| Formula | Space group | System | measured | Functional | Wave-like tunneling fraction of κL at room temperature from the Boltzmann transport equation with a machine learning potential [%] | Four-phonon scattering fraction for heat-carrying phonons at room temperature (BTE, MLIP) [%] | MFP below which phonons contribute 50% of κ_lat at room temperature (ML potential, BTE) [nm] | MLIP lattice thermal conductivity in the a direction at room temperature from the phonon BTE [W/mK] | Lattice thermal conductivity along the b axis at room temperature from the Boltzmann transport equation with a machine-learning potential [W/mK] | MLIP-based BTE lattice thermal conductivity along c at room temperature [W/mK] |
|---|---|---|---|---|---|---|---|---|---|---|
| MgGa2SnN4 | I-42m | temperature: 300 | - | Boltzmann equation in PET-MAD, on a structure that the potential relaxed and DFT didn't | 0.18 | 2.7 | 274.1 | 65.50 | 65.50 | 66.50 |
| Si2B2O7 | Pmn21 | temperature: 300 | - | Boltzmann equation in PET-MAD, on a structure that the potential relaxed and DFT didn't | 1.73 | 9.6 | 92.6 | 14.56 | 20.81 | 19.84 |
| YLaB2O6 | P-1 | temperature: 300 | - | Boltzmann equation in PET-MAD, on a structure that the potential relaxed and DFT didn't | 61.32 | 11.9 | 1.4 | 1.09 | 0.91 | 1.17 |
| Al2MgTe4 | Pmm2 | temperature: 300 | - | Boltzmann equation in PET-MAD, on a structure that the potential relaxed and DFT didn't | 1.00 | 11.0 | 48.6 | 10.54 | 7.44 | 3.35 |
| calcium titanate | R-3 | temperature: 300 | CaTiO3 (Pnma): thermal conductivity = 4 W/(m K) (295 K), thermal conductivity = 4.7 W/(m K) (ceramic, 298 K, 2.2% porosity) | Boltzmann equation in PET-MAD, on a structure that the potential relaxed and DFT didn't | 8.83 | 5.1 | 38.7 | 8.24 | 8.24 | 7.00 |
| yttrium arsenate | I41/a | temperature: 300 | - | Boltzmann equation in PET-MAD, on a structure that the potential relaxed and DFT didn't | 2.39 | 2.7 | 29.5 | 13.50 | 13.50 | 8.00 |
| WSi4O11 | I4 | temperature: 300 | - | Boltzmann equation in PET-MAD, on a structure that the potential relaxed and DFT didn't | 38.78 | 22.9 | 2.7 | 1.58 | 1.58 | 1.91 |
| GaRhO3 | P63/mmc | temperature: 300 | - | Boltzmann equation in PET-MAD, on a structure that the potential relaxed and DFT didn't | 0.25 | 4.8 | 152.5 | 65.74 | 65.74 | 34.02 |